{"formula": "rhombohedral Hf5CN4", "sg": "R-3m", "case": "under uniaxial strain of +0.75% in the [1-100] direction", "xc": "PBE", "a-axis length [Å]": 3.244, "unit-cell parameter c [Å]": 39.32, "crystal density [g/cm3]": 13.41, "average distance from each atom to its closest neighbor [Å]": 2.268, "shortest center-to-vertex distance in the N coordination polyhedron [Å]": 2.263, "first-shell N bond distance (max.) [Å]": 2.330}
{"formula": "rhombohedral intermetallic SrAg2ZrSn2", "sg": "R3m", "case": "biaxial ε∥ = -0.8%, (0001) plane", "xc": "PBEsol", "a-axis length [Å]": 4.595, "unit-cell parameter c [Å]": 24.30, "crystal density [g/cm3]": 7.086, "average distance from each atom to its closest neighbor [Å]": 2.796, "shortest center-to-vertex distance in the Sr coordination polyhedron [Å]": 2.977, "first-shell Sr bond distance (max.) [Å]": 3.505}
{"formula": "PdAuAgBi", "sg": "R-3m", "xc": "PBE", "a-axis length [Å]": 4.806, "unit-cell parameter c [Å]": 23.76, "crystal density [g/cm3]": 13.01, "average distance from each atom to its closest neighbor [Å]": 2.934, "shortest center-to-vertex distance in the Bi coordination polyhedron [Å]": 2.938, "first-shell Bi bond distance (max.) [Å]": 2.967}
{"formula": "1T-NbSe2", "sg": "P-3m1", "xc": "PBE+D3(BJ)", "a-axis length [Å]": 3.424, "unit-cell parameter c [Å]": 6.105, "crystal density [g/cm3]": 6.720, "average distance from each atom to its closest neighbor [Å]": 2.596, "shortest center-to-vertex distance in the Se coordination polyhedron [Å]": 2.596, "first-shell Se bond distance (max.) [Å]": 2.596, "measured": "a = 3.53, c = 6.29 Å (1T); NbSe2 (2H, P63/mmc): density 6.3 g/cm³"}
{"formula": "orthorhombic Sb2Se3", "sg": "Pnma", "case": "biaxial ε∥ = -0.75%, (100) plane", "xc": "PBE+D3(BJ)", "a-axis length [Å]": 11.76, "unit-cell edge length b [Å]": 3.959, "unit-cell parameter c [Å]": 11.23, "crystal density [g/cm3]": 6.103, "average distance from each atom to its closest neighbor [Å]": 2.693, "shortest center-to-vertex distance in the Sb coordination polyhedron [Å]": 2.646, "measured": "Sb2Se3 (Pnma): a = 11.68 Å (300 K, on the paper's own axes); unstrained Sb2Se3 (antimonselite, Pnma): density 5.88 g/cm³"}
{"formula": "ordered Hf0.5Zr0.5Se2", "case": "nanosheet", "xc": "PBEsol", "a-axis length [Å]": 3.733, "unit-cell edge length b [Å]": 6.442, "average distance from each atom to its closest neighbor [Å]": 2.660, "thickness excluding van der Waals radii [Å]": 3.153, "shortest center-to-vertex distance in the Hf coordination polyhedron [Å]": 2.655, "first-shell Hf bond distance (max.) [Å]": 2.661}
{"formula": "NiSbTe4", "sg": "P2/m", "case": "-0.8% uniaxial strain along [100]", "xc": "PBE+D3(BJ)", "a-axis length [Å]": 5.216, "unit-cell edge length b [Å]": 4.002, "unit-cell parameter c [Å]": 7.431, "crystal density [g/cm3]": 7.402, "average distance from each atom to its closest neighbor [Å]": 2.696, "shortest center-to-vertex distance in the Ni coordination polyhedron [Å]": 2.630}
{"formula": "rhombohedral Li16Nb2N8O", "sg": "R-3", "case": "biaxial ε∥ = +1.6%, (0001) plane", "xc": "PBE", "a-axis length [Å]": 6.070, "unit-cell parameter c [Å]": 25.13, "crystal density [g/cm3]": 2.640, "average distance from each atom to its closest neighbor [Å]": 2.024, "shortest center-to-vertex distance in the O coordination polyhedron [Å]": 1.934, "first-shell O bond distance (max.) [Å]": 2.069, "measured": "unstrained Li16Nb2N8O (R-3): a = 5.984 Å (single crystal, single-crystal diffraction)"}